Calculated properties

MACE-MPA-0 (machine-learned potential) predicts that a (1 0 1)-oriented surface of fct iron platinum (t_film = 10.9 Å) has an E_surf of 1.72 J/m^2.
PET-OMat-S+D3(BJ) (machine-learned potential) predicts that Nb3Br8 (R-3m) has a volume of 25.9 Å^3/atom. Experiment gives it a volume of 25.64 Å³/atom (diffraction).
PET-MAD-S 1.6 (machine-learned potential) predicts that a (1 1 0)-oriented surface of monoclinic gallium oxide (t_film = 9.0 Å) has an E_surf of 1.69 J/m^2.
BLYP gives GeNiSi₂Ti₂ (C2, no. 5) (remark: doubtful: it includes the strain energy of another functional's geometry) an excess enthalpy over a mechanical mixture of C2 Ti₂GeSi₃ and C2 Ti₂GeNi₃ of 110.2 meV/atom.
DFT-LDA gives a neutral vacant As site (next to 1 Al and 3 B) in Al₃As₂BP₂ (P3m1, no. 156) (32-site supercell) a net spin magnetic moment per cell of 0.937 μB and a maximum atom-resolved spin moment of 0.166 μB.
revPBE gives a thin (110)-oriented layer of cadmium germanium arsenide (with a thickness of about 8 Å, orientation given in the ordered crystal's own axes) a computed Eg (direct) of 0.849 eV.
AM05 gives a (0 0 1)-oriented surface of CoNiSi₂ (P2₁, no. 4) (t_film = 13.3 Å) a vacuum work function of 4.65 eV.
PET-OMAD-S (machine-learned potential) gives Cd₂Hg₂SeTe₃ (R3m, no. 160) a bulk modulus B of 42 GPa.
DFT (PBEsol) gives HgSeTeZn (P3m1, no. 156) a volume of 29.0 Å^3/atom.
r2SCAN+rVV10 gives a (0 1 0)-oriented surface of C₆Ta₄TiW (C2/m, no. 12) (t_film = 14.1 Å) an average DOS within approximately ±0.2 eV of the Fermi level of 0.354 states/eV per atom.
DFT (PBEsol) predicts that a thin (101̄0)-oriented layer of iron selenide (about 10 Å thick, with sulfur in place of the outermost selenium) has a vacuum work function of 5.19 eV.
RPBE predicts that FeMnPdSi (F4̄3m, no. 216) has an average DOS within approximately ±0.2 eV of the Fermi level of 0.368 states/eV per atom, a ⟨vF⟩ of 4.585 10⁵ m/s, a spin polarization near the Fermi level of 70.25 % and a maximum atom-resolved spin moment of 3.323 μB.
optB88-vdW predicts that a neutral vacant Se site in SSeTi (P3̄m1, no. 164) (supercell size: 24 atoms, reference: pure elements) (remark: doubtful: it includes the strain energy of another functional's geometry) has an E_f of 2.77 eV.
DFT (PBEsol) gives a (1 1 1)-oriented surface of CdMg₃ (Pm3̄m, no. 221) (t_film = 5.1 Å) a mean nearest-neighbour distance of 3.104 Å, a film thickness (nucleus to nucleus) of 2.683 Å and a minimum distance between any two atoms of 3.101 Å.
PW91 predicts that a (0 0 1)-oriented surface of Ga₂Ge₂O₇ (C2/c, no. 15) (t_film = 13.9 Å) has an ionization energy of 7.42 eV.
SevenNet-0 (machine-learned potential) gives the (001) surface of rock-salt GaN (Fm-3m) (6.3 Å film) an E_surf of 0.56 J/m^2.
DFT (PBE) predicts that SSeZn₂ (P3m1, no. 156) has a lattice parameter a of 3.942 Å, a c-axis length of 6.475 Å, a crystallographic density Dx of 4.607 g/cm3, a mean nearest-neighbour distance of 2.389 Å and a minimum distance between any two atoms of 2.358 Å.
DFT-LDA gives a two-dimensional structure of ε-indium monoselenide (3-layer slab) a CBM depth below vacuum of 5.10 eV. As measured, InSe (layered, R3m) has an electron affinity of 4.45 eV (few layers).
DFT (PBEsol) gives PbSi5Ge6 (Cm) a volume of 22.6 Å^3/atom.
r2SCAN meta-GGA gives a substitutional Ge impurity at the N site (site 2 of 5) in Ga₆N₅P (P3m1, no. 156) (1-in-15 replacement) an average DOS within approximately ±0.4 eV of the Fermi level of 0.100 states/eV per atom.
SevenNet-l3i5 (machine-learned potential) gives a (1 0 0)-oriented surface of ClK₂PPb (Cmmm, no. 65) (t_film = 9.8 Å) an E_surf of 0.13 J/m^2.
r2SCAN meta-GGA gives Sr2TeS (P4/mmm) a static dielectric constant κ of 17.3.
DFT-LDA predicts that a (0 0 1)-oriented surface of MnP-type palladium monosilicide (t_film = 6.0 Å) has an average DOS within approximately ±0.2 eV of the Fermi level of 0.467 states/eV per atom.
r2SCAN meta-GGA predicts that a (0 0 1)-oriented surface of alpha-PbO2-type tin dioxide (Pbcn, no. 60) (t_film = 5.3 Å) (remark: doubtful: it includes the strain energy of another functional's geometry) has an E_surf of 1.60 J/m^2.
DFT (PBEsol) predicts that a neutral Mg-on-Ir antisite in Ir₂MgO₄ (Fd3̄m, no. 227) (28-site supercell) (remark: doubtful) has a net spin magnetic moment per cell of 0.205 μB and a maximum atom-resolved spin moment of 0.045 μB.
PBEsol+U gives a neutral Sc-on-Cu antisite (6-fold site) in Cu2ScAlO4 (P2/m) (32-atom cell) a computed maximum bandgap in the neighbourhood of the Fermi energy of 1.749 eV and a computed highest occupied to lowest unoccupied eigenvalue gap of 0.023 eV.
PET-OMAD-S (machine-learned potential) gives a sheet of Ta2PdS6 (C2/m) (1 layer) (remark: doubtful: it includes the strain energy of another functional's geometry) a heat of formation of -0.91 eV/atom.
optB88-vdW gives Sb₂Se₂Te (R3m, no. 160) a computed maximum bandgap in the neighbourhood of the Fermi energy of 0.303 eV and a computed highest occupied to lowest unoccupied eigenvalue gap of 0.303 eV.
r2SCAN meta-GGA gives 3C-silicon carbide a computed Eg (direct) of 5.061 eV. As measured, it has a smallest direct gap of 6.0 eV (cubic, 300 K).
r2SCAN meta-GGA gives a neutral vacant Zn site (site 3 of 5) in Mg₂O₇Zn₅ (R3m, no. 160) (42-site supercell) a net spin magnetic moment per cell of 1.986 μB and a maximum atom-resolved spin moment of 0.356 μB.
EAM (force field) predicts that Pd₂Pt₃ (C2/m, no. 12) has a volume of 14.8 Å^3/atom.
DFT (PBE) gives a neutral Hf vacancy (site 2 of 2) in SnGeHf2O8 (Cmm2) (24-atom cell) a computed highest occupied to lowest unoccupied eigenvalue gap of 0.000 eV.